{"compound": "orthorhombic ordered Mg0.5Cd0.5O", "space_group": "Pmmn, no. 59", "method": "PET-OMAD-S (machine-learned potential)", "volume [Å³/atom]": 11.3}
{"compound": "monoclinic PbZn3Se2STe", "space_group": "Cm, no. 8", "method": "DFT (r2SCAN)", "volume [Å³/atom]": 25.8}
{"compound": "tetragonal Rb2MnI4", "space_group": "I4/mmm, no. 139", "system": "(001) in-plane biaxial strain of -2.25%", "method": "DFT (r2SCAN)", "volume [Å³/atom]": 42.2}
{"compound": "rhombohedral KN3", "space_group": "R-3m, no. 166", "method": "PET-OMAD-S (machine-learned potential)", "volume [Å³/atom]": 20.3, "expt.": "KN3 (I4/mcm): volume = 16.62 Å³/atom (diffraction)"}
{"compound": "tetragonal Sc2RuCu2", "space_group": "I4/mmm, no. 139", "method": "DFT-PBEsol", "volume [Å³/atom]": 15.2}
{"compound": "tetragonal BaMgGeSe4", "space_group": "P4/nbm, no. 125", "method": "DFT-PBEsol", "volume [Å³/atom]": 29.9}
{"compound": "rhombohedral FrRb2Ag3Bi2", "space_group": "R-3m, no. 166", "method": "MS2", "volume [Å³/atom]": 35.8}
{"compound": "trigonal K2AgIrH6", "space_group": "P-3m1, no. 164", "method": "DFT (r2SCAN)", "volume [Å³/atom]": 15.2}
{"compound": "InGa2B2N5", "space_group": "R3m", "system": "at 1.5 GPa", "method": "DFT-PBEsol", "volume [Å³/atom]": 9.8}
{"compound": "orthorhombic ordered GaP0.8Sb0.2", "space_group": "Imm2, no. 44", "method": "PET-MAD-S 1.6 (machine-learned potential)", "volume [Å³/atom]": 21.7}
{"compound": "GaAl3Sb3As", "space_group": "Pmm2", "method": "PET-MAD-S 1.6 (machine-learned potential)", "volume [Å³/atom]": 27.7}
{"compound": "tetragonal Ag3ZnIn2", "space_group": "P4/mmm, no. 123", "method": "hybrid DFT (HSE06)", "volume [Å³/atom]": 19.2}
{"compound": "trigonal TaWSi2C4", "space_group": "P3m1, no. 156", "method": "DFT (r2SCAN)", "volume [Å³/atom]": 11.8}
{"compound": "orthorhombic ZnGeO3", "space_group": "Amm2, no. 38", "method": "PBE0+SOC", "volume [Å³/atom]": 14.3}
{"compound": "cubic ordered Cd0.75Zn0.25Se", "space_group": "P-43m, no. 215", "method": "vdW-DF2", "volume [Å³/atom]": 30.6}
{"compound": "monoclinic Bi2InSe4Cl", "space_group": "C2/m, no. 12", "method": "DFT-PBEsol", "volume [Å³/atom]": 25.5}